First-principles data

calcite-type GaBO3 [R-3c] (on the r2SCAN structure) was studied in G₀W₀@PBE, where its calculated least direct gap equals 6.83 eV.

full-Heusler Pd<sub>2</sub>LiGe was studied in PBE0, where its lattice constant a equals 6.019 Å. Experimentally, it has a = 6.008 Å (Heusler L21, 300 K, powder XRD).

Within r2SCAN+D4, Ca3Cr2Si3O12 [Ia-3d] (remark: in its own antiferromagnetic order) is found to have a net magnetic moment of 0.00 μB/atom.

Pb<sub>7</sub>Bi<sub>4</sub>Se<sub>13</sub> (lead bismuth selenide) [C2/m] (on the r2SCAN+rVV10 structure) was studied in G₀W₀@HSE06, where its calculated least direct gap equals 1.01 eV. As measured, Pb7Bi4Se13 (C2/m) has a band gap of 0.29 eV (monoclinic).